HSEsol run on MnRh2Ga (Fm-3m, no. 225), ε_[001] = +0.75%, uniaxial finished: total magnetic moment per atom = 1.18 μ_B/atom
r2SCAN run on Zr6Cr3Ir2Pd (Cmmm) finished: total magnetic moment per atom = 0.27 μ_B/atom
r2SCAN run on MnCr7 (I4/mmm) (remark: doubtful) finished: total magnetic moment per atom = 0.11 μ_B/atom
r2SCAN+rVV10 run on K3MgCuBiO6 (C2) finished: total magnetic moment per atom = 0.08 μ_B/atom
PBEsol run on D019 MoCo3 (P63/mmc) finished: total magnetic moment per atom = 0.19 μ_B/atom
LDA run on CrZrAs2 (P-3m1, no. 164) finished: total magnetic moment per atom = 0.00 μ_B/atom
LDA (VWN) run on MnAu5 (P-62m, no. 189), at a pressure of 9 GPa finished: total magnetic moment per atom = 0.69 μ_B/atom
PBEsol+SOC run on VS2 (R3m) finished: total magnetic moment per atom = 0.26 μ_B/atom
HSE06 run on BaMn2Sb2 (I4/mmm, no. 139), ε_[100] = +2%, uniaxial (remark: not the ground state) finished: total magnetic moment per atom = 1.97 μ_B/atom
HSE06 run on Ba2LaNdN2 (P4mm, no. 99) finished: total magnetic moment per atom = 0.50 μ_B/atom
LDA run on D03 Fe3Ga, at a pressure of 2 GPa finished: total magnetic moment per atom = 1.36 μ_B/atom
r2SCAN+rVV10 run on NaRuPb2O6 (R3) finished: total magnetic moment per atom = 0.14 μ_B/atom
optB88-vdW run on Co2TiAl (P4/mmm) finished: total magnetic moment per atom = 0.19 μ_B/atom [observed: Co2TiAl (Fm-3m): saturation moment per atom = 0.185 μB]
vdW-DF-C09 run on BaIrSiO6 (P312, no. 149), ε_[11-20] = -2%, uniaxial finished: total magnetic moment per atom = 0.14 μ_B/atom
rMGGAC run on NbMoSeTe3 (P3m1, no. 156), (0001) in-plane biaxial strain of +3%, no out-of-plane cell relaxation finished: total magnetic moment per atom = 0.14 μ_B/atom
PBEsol run on RbMoF6 (R-3, no. 148) finished: total magnetic moment per atom = 0.12 μ_B/atom